DFT results

| compound | space group | case | method | remark | result | experiment |
|---|---|---|---|---|---|---|
| Hf2N2O | C2/m | -1% biaxial strain in the (001) plane | HSE06@PBE | - | calculated lowest direct band-gap energy E_dir 3.417 eV | - |
| Co2Ta | No. 63 | - | PBEsol | - | V/N 12 Å³/atom | Co2Ta (Fd-3m): volume 12.59 Å³/atom (diffraction) |
| Co3WTi | No. 9 | - | PET-OMat-S (machine-learned potential) | - | bulk modulus K 217 GPa | - |
| KH2PO3S | Cm | - | PBEsol | doubtful | minimum first-shell coordination distance d_min of H 1.061 Å; maximum distance from H to its first-shell neighbors 1.061 Å | - |
| CdAuLaCa | No. 216 | - | HSE06 | - | electronic DOS in a window of about ±0.2 eV centered on the Fermi energy 0.554 states/eV per atom; average band velocity magnitude at EF 5.093 10⁵ m/s | - |
| Zn2BeMgSe4 | No. 121 | - | PBEsol | - | mh* (harmonic average over directions) 0.326 m_0; shear modulus (VRH average) 27.85 GPa; E_Hill 72.85 GPa; single-crystal elastic constant C11 91.02 GPa; single-crystal elastic constant C12 51.63 GPa | - |
| Cd2Hf3O8 | C2/m | - | HSE06 | doubtful: it includes the strain energy of another functional's geometry | E_form -2.9 eV per atom | - |
| Al2In4P3Sb2As | No. 146 | -2.25% equibiaxial strain in (10-10) | r2SCAN | - | calculated bandgap 0.2 eV | - |
| NiCuCo4Ti2 | No. 123 | 10 GPa | PBEsol | - | V/N 11 Å³/atom | - |
| Cu2Fe3Co3 | No. 65 | - | HSE12s | doubtful: the cell isn't fully relaxed | electronic DOS in a window of about ±0.2 eV centered on the Fermi energy 0.249 states/eV per atom; spin polarization near EF -16.47 %; highest spin moment of any atom 3.551 μ_B | - |
| HfFeNaTe4 | No. 8 | - | SevenNet-0 (machine-learned potential) | - | E_form -0.6 eV per atom | - |
| VZnAgO4 | No. 82 | - | LAK | doubtful: it includes the strain energy of another functional's geometry | E_form -2.0 eV per atom | - |
| Ti4CoSe8 | C2/m | - | r2SCAN | - | V/N 20 Å³/atom | - |
| L21-AlNi2Ti | - | - | r2SCAN | - | E_form -0.6 eV per atom | - |
| GaTa2C MAX phase | - | - | SG4 | - | electronic DOS in a window of about ±0.2 eV centered on the Fermi energy 0.374 states/eV per atom | - |
| MnAl | Pm-3m | - | PBEsol | - | a-axis lattice constant 2.915 Å; D_calc 5.495 g/cm3; mean nearest-neighbour distance 2.524 Å; minimum first-shell coordination distance d_min of Al 2.524 Å; maximum distance from Al to its first-shell neighbors 2.524 Å | a = 2.98 Å (CsCl type); MnAl (τ (L1_0), P4/mmm): density 5.2 g/cm³ |
| Li2Ba2AsBi | P-6m2 | - | PBEsol | - | V/N 29 Å³/atom | - |
| C16H4Cl4N4 | P-1 | +1% biaxial strain in the (001) plane, other dimensions held | r2SCAN+rVV10 | - | electron effective mass 3.19 m_0 | - |
| Ni4MnPtFe2 | No. 123 | - | MACE-MPA-0 (machine-learned potential) | - | single-crystal elastic constant C44 124.6 GPa; ν_VRH 0.297; longitudinal acoustic velocity (polycrystalline average) 5.390 km/s; transverse wave speed cT in a polycrystalline solid 2.895 km/s; θD from elastic constants 419.4 K | - |
| CoZn3 | I4/mmm | - | HSE06 | - | calculated bandgap 0.0 eV | - |
| Co10Cu2MoW3 | No. 123 | 7.5 GPa | v2-sregTM | doubtful: a reported test of magnetic order or of stability may not show what is said of it | net magnetic moment μ 0.2 μ_B/atom | - |
| TaNbRu3 | I4mm | - | PET-MAD-S 1.6 (machine-learned potential) | - | energy per atom referenced to the Cmcm atomic arrangement 0.443 meV per atom | - |
| CoRu5W2 | No. 38 | - | HSE12 | - | calculated bandgap 0.0 eV | - |
| AlCdZnRh4Ti | No. 99 | ε_[001] = +3%, uniaxial | EV93 | - | electronic DOS in a window of about ±0.4 eV centered on the Fermi energy 0.312 states/eV per atom | - |